First-principles data

We ran GGA-PBEsol on LaNi4In [F-43m] and found that its Poisson's ratio (Voigt–Reuss–Hill average) is 0.352, its longitudinal wave velocity of the polycrystalline aggregate is 4.641 km s⁻¹, its transverse wave speed cT in a polycrystalline solid is 2.218 km s⁻¹ and its θD^el is 302.3 K. We ran r²SCAN on Nb2PtPd [I4/mmm] (same cell size and shape as Nb2PtNi) and found that its ab-plane electron-phonon resistivity at 300 K is 9.295 μΩ-cm, its phonon-induced electrical resistivity in the c direction at 300 K is 8.506 μΩ-cm, its electron-phonon coupling strength λ is 0.361 and its electron mean free path (EMFP) at 300 K is 9.476 nm. When RuRh [P-6m2] is calculated with PET-OMAD-S (machine-learned potential), the K0 is 310 GPa. We ran HSE06 on CaPtSn [P4/nmm] and found that its theoretical band gap is 0.00 eV. We ran HSE06 on Zn3WN4 [I-42m] and found that its theoretical smallest valence-to-conduction band gap at the same k-point is 3.528 eV. When TeAsBr [P6_3mc] is calculated with rVV10, the V/N is 29.7 Å^3/atom. When NaPVO4 [I-4] is calculated with r²SCAN, the V/N is 14.1 Å^3/atom. We ran GGA-PBEsol on lanthanum fluoride selenide (LaSeF) [P6_3/mmc] and found that its formation energy per atom is -3.02 eV/atom. We ran r²SCAN+rVV10 on Pd2Cu2InSn [I4mm] ((110) biaxial strain, ε∥ = +1.6%, ε⊥ = 0) and found that its theoretical band gap is 0.00 eV. When AgAlS2 [P-4m2] (at 1.5 GPa) is calculated with BEEF-vdW, the V/N is 21.5 Å^3/atom. When AgAlS2 (P3m1) at ambient pressure is measured, the volume is 18.14 Å³/atom (diffraction). When Mg2Zn4Se3Te3 [P3m1] is calculated with PBE0, the theoretical smallest valence-to-conduction band gap at the same k-point is 2.240 eV. We ran PET-OMat-S+D3(BJ) (machine-learned potential) on Ca3SSe2 [P-3m1] and found that its polycrystalline shear modulus in the Voigt-Reuss-Hill approximation is 37.29 GPa, its aggregate Young's modulus Y (VRH) is 91.06 GPa, its c11 is 101.1 GPa, its c12 is 27.05 GPa, its c13 is 35.11 GPa and its c33 is 92.76 GPa. When ordered Sc0.75Al0.25N [I4/mmm] is calculated with HSE06, the V/N is 10.7 Å^3/atom. When HfTaPt10 [C2/m] (biaxial ε∥ = -2%, (001) plane) is calculated with CHGNet 0.3.0 (machine-learned potential), the min. optical phonon freq. at Γ (imag. as negative) is 37.44 1/cm. We ran MACE-MPA-0 (machine-learned potential) on Sr2Ni2Si5Ge [Amm2] (at p = 4 GPa) (remark: without LO-TO splitting) and found that its highest-frequency Γ mode without LO–TO splitting is 356 1/cm. When Sn2CN4 [Aea2] is calculated with RS-DDH, the theoretical band gap is 3.70 eV. When NaSbSe2 [R-3m] (biaxial ε∥ = -0.75%, (11-20) plane) is calculated with r²SCAN, the V/N is 25.6 Å^3/atom. When LuScV2O8 [I-4m2] is calculated with PET-OMAD-S+D3(BJ) (machine-learned potential), the transverse wave speed cT in a polycrystalline solid is 3.242 km s⁻¹ and the θD^el is 473.7 K. When chalcopyrite silver aluminum telluride is calculated with SCAN (remark: doubtful: it includes the strain energy of another functional's geometry), the formation energy per atom is -0.39 eV/atom. We ran r²SCAN on ordered Mg0.75Zn0.25Se [P4/mmm] and found that its ρ_calc is 4.711 g/cc, its average nearest-neighbor distance is 2.688 Å, its lattice parameter along the a axis is 3.839 Å, its lattice parameter c is 10.86 Å and its mean distance d_avg of the 6 nearest atoms from the Se site is 2.715 Å. We ran PET-OMAD-S (machine-learned potential) on MgYPdAu [F-43m] and found that its V/N is 19.2 Å^3/atom. We ran r²SCAN+SOC on Ca2AuAg [P4/mmm] and found that its formation energy per atom is -0.56 eV/atom. When GaAl2P3 [I-4m2] (biaxial ε∥ = +1%, (001) plane) is calculated with r²SCAN, the E_strain is 1.703 meV per atom and the avg. in-plane stress (+ = tension) is 1.394 GPa. We ran MACE-MPA-0 (machine-learned potential) on Zr3Sc3Ru2Au4 [I4/mmm] and found that its c44 is 47.74 GPa, its Poisson's ratio (Voigt–Reuss–Hill average) is 0.346, its longitudinal wave velocity of the polycrystalline aggregate is 4.151 km s⁻¹, its transverse wave speed cT in a polycrystalline solid is 2.014 km s⁻¹ and its θD^el is 252.2 K.